Simulation summary

Within r2SCAN, a slab model of the (010) surface of AgPd5Ca6 (roughly 15 Å in thickness, corresponding to a {110} face of the cubic parent) (remark: doubtful) is found to have a density of states within about 0.2 eV of the Fermi level of 0.309 states/eV per atom.
Within PBEsol, SnFe2U2 (space group P4/mbm, no. 127) is found to have a density of states within about 0.2 eV of the Fermi level of 0.866 states/eV per atom.
Within r2SCAN, In2Ba3O6 (space group I4/mmm, no. 139) is found to have a lattice constant a of 4.207 Å, a lattice constant c of 21.65 Å, a density of 6.392 g/cm³, a mean distance to the nearest neighbour of 2.255 Å and a mean distance from In to its 5 nearest neighbours of 2.130 Å. In experiments on it, a = 4.192, c = 21.689 Å (diffraction).
Within r2SCAN, chlorine incorporated on the oxygen sublattice (next to 2 Ca and 3 Ti) in Ti2CaO4 (space group Cmcm, no. 63) (1 of 24 replaced) is found to have a lattice constant a of 3.106 Å, a lattice constant b of 9.785 Å, a lattice constant c of 10.14 Å, a mean distance from the doped site to its 5 nearest neighbours of 2.465 Å and a change in volume per atom of 3.018 %.
Ag3Sc3Te2Se4 (space group C2/m, no. 12) was studied in PBEsol, where its elastic Debye temperature equals 232.2 K.
the NiPtCo2Fe2 (10-10) surface (space group P-3m1, no. 164) (7.0 Å slab) was studied in PBEsol (remark: doubtful: the cells may differ in a second way, such as a distortion that only some of them made, so their differences needn't come from the stated change), where its net moment equals 1.62 μB per atom.
Within HSE06, the BiTi2 (100) surface (space group I4/mmm, no. 139) (4.1 Å slab) (remark: doubtful: the cells may differ in a second way, such as a distortion that only some of them made, so their differences needn't come from the stated change) is found to have a work function of 3.83 eV.
Within r2SCAN, monoclinic FeNbO4 (space group P2/c) is found to have a calculated widest gap near the Fermi level of 1.315 eV and a calculated gap between filled and empty levels of 1.315 eV. Measurements on FeNbO4 (P2/c) find an optical gap of 2.04 eV (monoclinic, powder, diffuse reflectance).